Simulation summary

With GGA-PBEsol, we obtain for monoclinic YScIn2N4 (#10) a mean atomic volume of 12.6 Å³/atom.

With HSE, we obtain for K3BrCl2F6 (C2/m) a CBM effective mass of 1.05 m0.

Calculations on tetragonal ZrAgGa2 (#123) with MACE-MPA-0 (machine-learned potential) (remark: without LO-TO splitting) yield a highest phonon wavenumber at q = 0 (without LO–TO splitting) of 180 1/cm.

With vdW-DF2, we obtain for trigonal AlB2N3 (#156) (external pressure of 3 GPa) a mean atomic volume of 7.6 Å³/atom.

With GW (G0W0 from HSE06), we obtain for rhombohedral NaH3N3C3O3Cl (#160) ((0001) plane strained biaxially by -1.5%) a theoretical E_g of 8.92 eV.

Calculations on cubic magnesia (#225) (+1.6% [110] uniaxial strain, lateral dimensions fixed) with GW (G0W0 from r2SCAN) yield a theoretical E_g of 7.49 eV. Experimentally, unstrained MgO (Fm-3m) has a band gap of 7.8 eV.

With r²SCAN, we obtain for monoclinic palladium diarsenide (#15) a theoretical lowest direct bandgap of 0.682 eV.

With HSE, we obtain for C11b Cr2Al (#139) (remark: without LO-TO splitting) a highest phonon wavenumber at q = 0 (without LO–TO splitting) of 439 1/cm.

Calculations on CuGaW2O6 (R3) (+1.6% biaxial strain in the (0001) plane) with HSE yield a theoretical E_g of 0.00 eV.

With evGW@r2SCAN, we obtain for hexagonal SrAl2P2 (#194) a theoretical E_g of 0.93 eV.

Calculations on tetragonal dimagnesium silicate (#122) (external pressure of 6 GPa) with GGA-PBEsol (remark: without LO-TO splitting) yield a highest phonon wavenumber at q = 0 (without LO–TO splitting) of 958 1/cm. Experiment gives Mg2SiO4 (Fd-3m) at ambient pressure a highest zone-centre phonon of 834 cm⁻¹ (Raman).

Calculations on MgBe2F6 (P-31m) with rMS-RPBEl yield a mean atomic volume of 9.0 Å³/atom.

With HSE, we obtain for tetragonal Sr2Pd (#139) a mean atomic volume of 35.7 Å³/atom.

Calculations on trigonal ZrTi3N2S2 (#156) with optB88-vdW yield an electronic density of states near the Fermi level (within about 0.2 eV) of 0.451 states/eV per atom.

With r²SCAN, we obtain for monoclinic MgZn5S4Te2 (#8) (lattice parameters set to CdZn5S4Te2 values) a softest optical mode frequency at q = 0 (negative if unstable) of 47.40 1/cm, a one-third of the trace of the high-frequency dielectric tensor of 5.907 and a n_avg (long-wavelength limit, mean over directions) of 2.430.

With optB86b-vdW, we obtain for orthorhombic indium sesquioxide (#60) ((001) plane strained biaxially by +1.5%) a theoretical E_g of 0.88 eV. In experiments on unstrained In2O3 (cubic, Ia-3), the band gap is 2.6 eV (indirect, forbidden).